We ran RPBE on MnIrSn (space group F-43m) (remark: in its own antiferromagnetic order) and found that its magnetic moment is 0.0 μB/atom. In the lab, Cs2CdGe3Se8 (P212121) shows a volume of 31.10 Å³/atom (293 K, diffraction). We ran r2SCAN0 on Cs$_{2}$CdGe$_{3}$Se$_{8}$ (space group P2$_{1}$2$_{1}$2$_{1}$) and found that its volume is 33 Å³/atom. When SrTa2O6 (Pnma) is measured, the band gap is 4.4 eV (powder, diffuse-reflection absorption spectroscopy). When alpha-SrTa$_{2}$O$_{6}$ (r²SCAN-relaxed geometry) is calculated with G0W0 from r2SCAN, plus r2SCAN's shift by spin-orbit coupling, the calculated band gap is 5.3 eV. When WB4 (hexagonal hP10, P63/mmc) is measured, the bulk modulus is 262.5 GPa (single crystal, 295 K, single-crystal X-ray diffraction under pressure to 54 GPa). We ran SCAN on WB$_{4}$ (space group P6$_{3}$/mmc) and found that its bulk modulus is 310 GPa. When B2CeCo3 (space group P6/mmm) is calculated with r2SCAN meta-GGA, the magnetic moment is 0.0 μB/atom. In experiments on K3SbS4 (Cmc21), the volume is 29.12 Å³/atom (diffraction). We ran BLYP on K$_{3}$SbS$_{4}$ (space group Cmc2$_{1}$) and found that its volume is 33 Å³/atom. In the lab, MnMoO4 (C2/m) shows a refractive index of 2.11 (mean index, strongly birefringent). We ran revPBE+D3 on wolframite-type MnMoO$_{4}$ (space group P2/c) (remark: D3 may have made this false; of the electrons alone, at long wavelengths) and found that its refractive index is 3.63 and its birefringence is 0.886. When Li$_{3}$NiCoMnO$_{6}$ (space group C2) is calculated with PBE+D3 (remark: the highest polar mode's), the TO phonon at Γ is 579 cm⁻¹. As measured, Ti (P63/mmc) has a Debye temperature of 430 K (approximate). When α-Ti (space group P6$_{3}$/mmc) is calculated with HSEsol, the Debye temperature is 509 K. In the lab, Li2ZrO3 (C2/c) shows a formation enthalpy of -3.0405 eV/atom (298.15 K). When monoclinic Li$_{2}$ZrO$_{3}$ (space group C2/c) is calculated with rVV10, the formation energy is -2.9 eV/atom. We ran SCAN on NaV$_{2}$O$_{4}$ (space group C2/c) and found that its spin moment of V is 1.14 μB. We ran DFT (PBE) on Na$_{7}$Co$_{2}$O$_{6}$ (space group C2/c) and found that its formation energy is -1.3 eV/atom.